According to HSE, Ba₂SrIrO₆ (Fm-3m) has a theoretical minimum direct band gap of 1.93 eV. According to HSE, LaAs₂P₃ (P2₁/m) has a theoretical minimum direct band gap of 0.78 eV, a theoretical band-gap energy (incl. SOC) of 0.09 eV and a theoretical minimum vertical band gap in the presence of SOC of 0.78 eV. According to HSE, CsRb₂K₃F₆ (C2/m) has a theoretical minimum direct band gap of 7.77 eV and a theoretical band-gap energy (incl. SOC) of 7.66 eV. At the HSE level, Zr₂N₂S (P6₃/mmc) shows a theoretical minimum direct band gap of 2.63 eV and a theoretical band-gap energy (incl. SOC) of 1.43 eV. Experimentally, Zr2N2S (P63/mmc) has an optical gap of 2.9 eV (film, nanostructure, 99 nm, ellipsometry). According to r²SCAN+rVV10, ZrGe₂F₈ (C2/m) has a theoretical minimum direct band gap of 4.81 eV. At the r²SCAN level, LaYS₂F₂ (P4mm) shows a theoretical minimum direct band gap of 1.78 eV. At the HSE level, Tl₃Ce₂NpS₆ (C2/m) shows a theoretical minimum direct band gap of 2.45 eV. According to r²SCAN, CaNpZrO₆ (P-31c) has a theoretical minimum direct band gap of 2.10 eV and a theoretical band-gap energy (incl. SOC) of 1.81 eV. At the HSE level, RbK(OH)Br (P2₁/m) shows a theoretical minimum direct band gap of 5.12 eV and a theoretical band-gap energy (incl. SOC) of 5.11 eV. According to r²SCAN+rVV10, K₃BiS₃ (P2₁3) has a theoretical minimum direct band gap of 2.88 eV and a theoretical band-gap energy (incl. SOC) of 2.51 eV. According to r²SCAN, FrCuAlF₆ (Imma) has a theoretical minimum direct band gap of 1.22 eV and a theoretical band-gap energy (incl. SOC) of 1.19 eV. At the HSE level, Cs₂UO₂Cl₄ (C2/m) shows a theoretical minimum direct band gap of 4.19 eV, a theoretical band-gap energy (incl. SOC) of 3.85 eV and a theoretical minimum vertical band gap in the presence of SOC of 3.86 eV. At the HSE level, Rb₃CeBi₂S₆ (C2/m) shows a theoretical minimum direct band gap of 2.92 eV. According to GW (G0W0 from r²SCAN), AlGeP (P3m1) has a theoretical minimum direct band gap of 1.94 eV, a Z factor at the valence band edge of 0.78, a QP weight at the CBM of 0.79, a theoretical band-gap energy (incl. SOC) of 1.42 eV and a theoretical minimum vertical band gap in the presence of SOC of 1.86 eV. According to HSE, vacancy-ordered double perovskite K₂PdBr₆ has a theoretical minimum direct band gap of 1.22 eV and a theoretical band-gap energy (incl. SOC) of 1.12 eV. At the HSE level, RbNaAgAs (P2₁/m) shows a theoretical minimum direct band gap of 1.75 eV and a theoretical band-gap energy (incl. SOC) of 1.32 eV.